Computed values

## CsNa2Pb2Cl7 (I4/mmm, #139)
r2SCAN results
formation energy: -1.75 eV/atom

## thallium monochloride (TlCl) (R-3m, #166)
HSE06+D3 results
net magnetization: 0.00 μ_B/atom

## CuCrCl3 (R-3c, #167)
PBE results
crystal density: 3.59 g/cm^3
ΔE vs. competing phases: 235 meV/atom
cohesive energy: 3.10 eV/atom
DOS(E_F): 0.29 per eV per atom

## Sc7Cl12 (R3, #146)
r2SCAN results
net magnetization: 0.00 μ_B/atom

## FrLiMg2Bi2 (P-3m1, #164)
r2SCAN results
net magnetization: 0.00 μ_B/atom

## LaSnAsP (P4/nmm, #129)
the learned potential PET-MAD, at its own relaxed structure and not DFT's results
volume V after geometry optimisation with a machine-learned force field: 27.46 Å^3/atom
formation energy from a machine learning potential at its own optimized geometries: -0.836 eV/atom
energy relative to competing phases from a machine-learning potential at its own optimized geometries: 105 meV/atom

## VTcBr6 (P-31m)
r2SCAN+U+rVV10 results
V/N: 29.3 Å^3/atom

## KTi4CO4 (R-3m, #166)
r2SCAN results
V/N: 10.7 Å^3/atom

## TlReF6 (R-3m, #166)
r2SCAN results
formation energy: -2.33 eV/atom

## La5CuGe3 (P6_3/mcm, #193)
r2SCAN results
crystal density: 6.44 g/cm^3
ΔE vs. competing phases: 109 meV/atom
cohesive energy: 4.59 eV/atom
DOS(E_F): 0.66 per eV per atom

## TiCl3 (Pnma)
PBE results
V/N: 27.7 Å^3/atom
experiment: TiCl3 (R-3): volume = 24.04 Å³/atom (diffraction)

## Sc2Rh3Ir3B (R3m, #160)
r2SCAN results
elastic shear modulus: 121 GPa
Young's modulus: 310 GPa